Calculated properties

- intermetallic Sc4RhAu2Ga in R-3m, rhombohedral: MACE-MPA-0 (machine-learned potential) volume 18.9 Å³ per atom
- Ga3AlN3P in Pm: MGGAC directionally averaged hole effective mass (harmonic mean) 0.396 m_0
- Mg4Pt2PdIn in R-3m: PET-OMat-S (machine-learned potential) volume 17.3 Å³ per atom
- LaCoH5 in Immm: r2SCAN volume 8.8 Å³ per atom
- Hg4STe3 in P-43m, cubic, +0.75% biaxial strain in the (001) plane: GAM volume 36.7 Å³ per atom
- CePtPO in P4/nmm, tetragonal, at 16 GPa: r2SCAN volume 14.6 Å³ per atom
- intermetallic Ni2Co7 in Immm, orthorhombic, +2% biaxial strain in the (100) plane: SevenNet-0 (machine-learned potential) volume 11.1 Å³ per atom
- calcium tin bismuth oxide CaSnBi2O8 in Cmmm, orthorhombic: HSE06 computed band gap Eg 0.93 eV
- intermetallic ZnNi5 in Cmmm, orthorhombic, -1.5% uniaxial strain along [100]: r2SCAN magnetization M 0.42 Bohr magnetons per atom
- Sr3Bi2S6 in R-3m: MACE-MPA-0+D3(BJ) (machine-learned potential) wavenumber of the lowest-lying optical phonon at the Brillouin zone centre (negative if imaginary) 28.23 cm-1
- In3AlNAs3 in R3m, rhombohedral: SOGGA D(E) averaged from about 0.2 eV below to about 0.2 eV above EF 0.100 states/eV per atom
- zinc silver bismuth antimonide Zn4Ag4Bi3Sb in I4mm, tetragonal: HSE06 (remark: doubtful: it relaxed to a cell whose proportions differ from the given one's by over 8%) ΔHf 0.05 eV atom⁻¹
- nickel indium tin antimonide Ni6In2SnSb in Pmm2, orthorhombic: PET-OMat-S (machine-learned potential) ΔHf -0.13 eV atom⁻¹
- intermetallic Ta3Ru3Cu4 in P3m1, trigonal: r2SCAN volume 14.4 Å³ per atom
- intermetallic WAu5 in P-62m, hexagonal: MACE-MPA-0 (machine-learned potential) volume 17.3 Å³ per atom
- BeCd3S4 in I-42m, +2% uniaxial strain along [110], other dimensions held: PBEsol CBM effective mass 0.17 m_0
- Co2Ag2Ir3 in Cm, +1.6% biaxial strain in the (001) plane: PBEsol+DMFT long-time d-shell moment in the paramagnet (maximum over sites) 1.043 μB, largest instantaneous d-electron local moment 1.697 μB, quasiparticle mass renormalization 1.913
- Ni2SiGe in Fm-3m, cubic, at 12 GPa: PBEsol volume 11.1 Å³ per atom
- strontium nickel phosphide Sr4Ni3P in Pmm2, orthorhombic: MACE-MPA-0 (machine-learned potential) volume 26.2 Å³ per atom
- titanium mononitride (TiN) in P-6m2, hexagonal, on the lattice of MoN: PBEsol D(E) averaged from about 0.2 eV below to about 0.2 eV above EF 0.615 states/eV per atom, mean Fermi velocity ⟨vF⟩ 2.801 10⁵ m/s, spin polarisation near the Fermi level 34.91 %, GH 151.8 GPa, E_Hill 372.5 GPa, elastic constant C11 494.8 GPa [experiment: unstrained TiN (Fm-3m): Young's modulus 440 GPa; unstrained TiN (cubic, Fm-3m): shear modulus 192 GPa]
- SnGeSeTe in R3m, rhombohedral: MACE-MPA-0 (machine-learned potential) wavenumber of the lowest-lying optical phonon at the Brillouin zone centre (negative if imaginary) 58.63 cm-1
- hafnium zirconium oxide HfZr3O8 in P1, triclinic: r2SCAN computed direct band gap 4.591 eV
- magnesium mercury lead telluride MgHg2Pb2Te5 in Imm2, orthorhombic: AM05 volume 39.6 Å³ per atom
- C20H8I2Mn2O8S2 in P-1, triclinic: rVV10 (remark: doubtful) directionally averaged hole effective mass (harmonic mean) 3.771 m_0
- C3H9ClSn in P2_1/m, monoclinic, at 4 GPa: HSE06+BSE binding energy E_bind of the lowest momentum-direct exciton 1.252 eV, energy of the lowest optically active exciton 5.134 eV, n(589 nm) with excitonic effects 1.907
- indium gallium nitride InGaN2 in P3m1, trigonal: GW (G0W0@PBE) computed band gap Eg 0.75 eV [experiment: In0.5Ga0.5N (alloy, wurtzite, P63mc): band gap 1.75 eV (film, 295 K, optical absorption)]
- iron aluminum indium silicide Fe3AlInSi3 in P-1, triclinic, +2% biaxial strain in the (001) plane, other dimensions held: r2SCAN (remark: doubtful: two programs disagree under PBEsol) strain energy 12.33 meV/atom
- intermetallic FeCo6Pd in Pmm2, orthorhombic: MACE-MPA-0 (machine-learned potential) volume 11.7 Å³ per atom
- CuGeF6 in P-3: SevenNet-0 (machine-learned potential) volume 13.2 Å³ per atom
- intermetallic MnCoSn in I4mm, tetragonal: r2SCAN compression modulus 98 GPa
- niobium selenide Nb5Se4 in I4/m, tetragonal, -1.5% uniaxial strain along [100]: r2SCAN D(E) averaged from about 0.2 eV below to about 0.2 eV above EF 0.510 states/eV per atom, strain energy 1.082 meV/atom, uniaxial tensile stress (negative in compression) -1.262 GPa
- Sc6PSb5 in C2/m, monoclinic: PET-MAD-S 1.6 (machine-learned potential) ΔHf -1.20 eV atom⁻¹